[the RPA on formation and cohesion (on r²SCAN's orbitals)] In5Sn (No. 65) (remark: from fcc In and white Sn): ACFDT-RPA formation energy = 0.02 eV atom⁻¹
[r²SCAN] Pd2Tl (No. 62): density ρ = 13.27 g/cm3, ΔE vs. competing phases = 23 meV/atom, cohesive energy E_c = 3.66 eV atom⁻¹, DOS at E_F = 0.42 per eV per atom
[r²SCAN] LaNiZn (No. 189), (10-12)-oriented surface, spin polarization neglected: electron work function = 2.98 eV
[r²SCAN] Ba2S2Se2Si (No. 11), (10-1)-oriented surface: surface energy = 0.26 J m⁻²
[r²SCAN+U] O9TmV3 (No. 15): density ρ = 3.35 g/cm3, ΔE vs. competing phases = 30 meV/atom
[HSE] La2PSi (No. 63): mean atomic volume = 27.0 Å^3/atom
[DD-r²SCANH with spin-orbit coupling] Li2Se2Sr (No. 164): calculated band gap E_g = 4.54 eV
[r²SCAN+rVV10] Ca3Cu2Zn2P4 (P-3m1): mean atomic volume = 18.4 Å^3/atom [measured: volume = 18.71 Å³/atom (diffraction)]
[GGA-PBEsol] CoTi (No. 221) (remark: the magnetic order is undecided): magnetization M = 0.36 μB per atom
[r²SCAN0] AgMg15O32Si8 (No. 12): E_form = -2.95 eV atom⁻¹
[r²SCAN+rVV10] Na4O4Pb (No. 2): E_form = -1.46 eV atom⁻¹
[r²SCAN+U] Mn8O48Te8TiY7 (No. 2): mean atomic volume = 12.3 Å^3/atom
[r²SCAN] MgRu2Sc3 (No. 123): mean atomic volume = 18.9 Å^3/atom
[r²SCAN] Al14Ca13 (No. 12): E_form = -0.30 eV atom⁻¹
[r²SCAN] half-Heusler GaLiSn, (310)-oriented surface: electron work function = 3.84 eV
[HSE] GaInO3 II: minimum vertical separation between the two lowest conduction bands near the CBM (HSE06, up to 5 eV) = 1.88 eV
[r²SCAN] AgCr4GaS8 (No. 216): E_form = -0.96 eV atom⁻¹
[r²SCAN+rVV10] Ca2LaGeN (P4/mmm): magnetization M = 0.00 μB per atom
[r²SCAN+rVV10] Zn3TeSe2 (Cc): density ρ = 5.50 g/cm3, ΔE vs. competing phases = 14 meV/atom, cohesive energy E_c = 2.88 eV atom⁻¹
[r²SCAN+rVV10] Ba3(BO3)As (P63/mmc): mean atomic volume = 22.7 Å^3/atom [measured: volume = 22.50 Å³/atom (diffraction)]
[HSE] CaF6Sn (No. 225): calculated band gap E_g = 8.14 eV
[DD-r²SCANH with spin-orbit coupling] Al31SbSi16Te16 (No. 3): calculated band gap E_g = 0.88 eV
[r²SCAN] Mg8SrZn4 (No. 139): mean atomic volume = 20.8 Å^3/atom
[r²SCAN] Nb36RhSi23 (Pmm2), (111) surface: surface energy = 2.43 J m⁻²
[r²SCAN] ErPt2Si (No. 62): E_form = -1.28 eV atom⁻¹
[r²SCAN+rVV10] Ca2Hg (No. 62): density ρ = 5.07 g/cm3, ΔE vs. competing phases = -12 meV/atom, cohesive energy E_c = 2.17 eV atom⁻¹, DOS at E_F = 0.80 per eV per atom
[HSE] In2O6W (No. 19): magnetization M = 0.00 μB per atom
[GGA-PBEsol] La3AlGe (Pmc21): elastic shear modulus = 26 GPa, E = 67 GPa
[HSE] Ba3O6Y2 (No. 139): calculated minimum direct band gap = 3.99 eV, calculated E_g (with SOC) = 3.99 eV, density ρ = 5.57 g/cm3, ΔE vs. competing phases = 46 meV/atom
[r²SCAN+rVV10] NdTe2Y (No. 160): elastic shear modulus = 35 GPa, E = 88 GPa
[HSE] AcBrS (No. 14): calculated minimum direct band gap = 4.37 eV, calculated E_g (with SOC) = 4.27 eV
[the study of doping limits (r²SCAN, against HSE06's band edges)] B20 GeRu: n-type doping limit below the CBM = 0.01 eV, p-type pinning level E_pin − E_VBM = -1.24 eV